DFT results

## Hf2MoCd intermetallic (P4/mmm)
MACE-MPA-0 (machine-learned potential) results
ΔHf: -0.12 eV atom⁻¹

## Al4BNP4 (R3m)
MACE-MPA-0 (machine-learned potential) results
lowest ω_opt(Γ) (< 0 if imaginary): 71.45 1/cm

## Hf7Mo intermetallic (P4/mmm)
DFT (PBEsol) results
computed band-gap energy: 0.00 eV

## rubidium tetrathioarsenate (I-43m)
hybrid DFT (HSE06) results
ΔHf: -0.94 eV atom⁻¹

## C3H5AuClN (P21/m), at 4 GPa
r2SCAN+D3(BJ) results
V/N: 10.0 Å3/atom

## Ru2LaAsP (I4mm)
PET-OMat-S (machine-learned potential) results
V/N: 18.5 Å3/atom

## Y2Rh2Co (Immm), at 15 GPa
DFT (PBEsol) results
magnetic moment per atom: 0.18 μB per atom

## Cd2MgWO6 (P21/c)
SevenNet-l3i5 (machine-learned potential) results
θD from the mean sound velocity: 412.5 K

## B4NP2As (Pm)
PET-OMAD-S (machine-learned potential) results
V/N: 10.5 Å3/atom

## molybdenum diselenide (P-6m2), at 1 GPa
DFT (LDA) results
directionally averaged hole effective mass (harmonic mean): 1.110 m_e
expt.: MoSe2 (phase not stated): hole mass = 0.75 m_e (monolayer, spin-resolved, heavier of two spin-split valence bands)

## ScPt5In2 intermetallic (I4/mmm), +1.5% biaxial strain in the (001) plane, other dimensions held
DFT (PBEsol) results
near-Fermi-level density of states (DOS, window half-width ≈ 0.2 eV): 0.287 states/eV per atom
E_strained − E_unstrained: 8.887 meV/atom
mean in-plane stress σ∥ (positive = tensile): 5.664 GPa

## CoNiAgAl3 intermetallic (P4mm)
DFT (LDA) results
magnetic moment per atom: 0.06 μB per atom

## Ca2CdO3 (calcium cadmium oxide) (P-3m1)
DFT (LDA) results
C33: 231.0 GPa
C44: 76.73 GPa
ν_VRH: 0.277
isotropic aggregate VP: 6.918 km s⁻¹
vt (polycrystal): 3.841 km s⁻¹
θD from the mean sound velocity: 544.4 K

## TiCo7 (Fm-3m), -1.5% biaxial strain in the (001) plane
DFT (LDA) results
magnetic moment per atom: 0.95 μB per atom

## tetragonal CHN, at 2 GPa
HSE06+D3 results
lowest ω_opt(Γ) (< 0 if imaginary): 250.2 1/cm

## ZrVS2Se2 (P-3m1)
revTPSS results
computed band-gap energy: 0.00 eV

## CO2-III (Cmce), at 2 GPa
HSE06+D3 results
V/N: 12.9 Å3/atom
expt.: CO2 (Pa-3) at ambient pressure: volume = 14.82 Å³/atom (150 K, diffraction)

## Mg3PtGa3Ge2 (magnesium platinum gallium germanide) (P-62m)
PET-MAD-S 1.6 (machine-learned potential) results
V/N: 17.7 Å3/atom

## ZnAl2SnO6 (R3)
hybrid DFT (HSE06) results
strong-absorption onset (α = 10 μm⁻¹): 5.869 eV
589 nm reflectivity: 8.362 %
RI at 589 nm: 1.814
absorption index k at 589 nm: 0.000
RI at 193 nm: 2.062
absorption index k at 193 nm: 0.228

## Ni3Pd2Cu intermetallic (P-3m1), at 3 GPa
DFT (PBEsol) results
near-Fermi-level density of states (DOS, window half-width ≈ 0.2 eV): 1.451 states/eV per atom
spin polarization P close to the Fermi level: -68.55 %
largest local spin magnetic moment μ_spin: 0.750 μ_B

## BaLa2PbO6 (barium lanthanum lead oxide) (R-3)
hybrid DFT (HSE06) results
V/N: 17.8 Å3/atom

## CrSn2TaO8 (chromium tin tantalum oxide) (Immm)
DFT (r2SCAN) results
CBM effective mass: 0.82 m_e

## RuIrCo intermetallic (P3m1), at 12 GPa
PBEsol+DMFT results
largest persistent d-electron local moment in the paramagnet: 0.549 μ_B
largest instantaneous d-shell magnetic moment: 1.565 μ_B
quasiparticle mass enhancement factor m*/mb: 1.621

## CuCd2GaTe4 (copper cadmium gallium telluride) (Pmn2_1)
evGW@r2SCAN results
remark: doubtful
absorption index k at 589 nm: 0.308

## Sr2PtAuGa12 intermetallic (I4/mmm), +3% biaxial strain in the (100) plane
TASK results
near-Fermi-level density of states (DOS, window half-width ≈ 0.4 eV): 0.258 states/eV per atom

## TaNbN2 (tantalum niobium nitride) (Pmm2), Pmm2 order with 25% unlike pairs
hybrid DFT (HSE06) results
computed band-gap energy: 0.00 eV

## In5PAs4 (I4/mmm)
GFN1-xTB (tight binding) results
remark: without LO-TO splitting
highest phonon wavenumber at q = 0 (without LO–TO splitting): 300 1/cm

## Mo2VReS8 (Imm2)
r2SCAN+D3(BJ) results
CBM effective mass: 0.73 m_e

## BaSrO4 (C2/m)
sX-LDA results
computed lowest direct band-gap energy E_dir: 4.851 eV
median optical transition energy E_med: 11.91 eV

## ZrSc2Ti3Sn3 (Amm2)
DFT (r2SCAN) results
near-Fermi-level density of states (DOS, window half-width ≈ 0.2 eV): 1.087 states/eV per atom
Voigt–Reuss–Hill shear modulus: 44.69 GPa
polycrystalline Young's modulus (Hill): 116.3 GPa
ν_VRH: 0.301
isotropic aggregate VP: 5.147 km s⁻¹
vt (polycrystal): 2.744 km s⁻¹

## TiMoPbC (titanium molybdenum lead carbide) (P6_3mc)
rev-vdW-DF2 results
near-Fermi-level density of states (DOS, window half-width ≈ 0.2 eV): 0.396 states/eV per atom

## NiPt intermetallic (P2/m), +3% uniaxial strain along [001]
DFT (PBEsol) results
V/N: 13.0 Å3/atom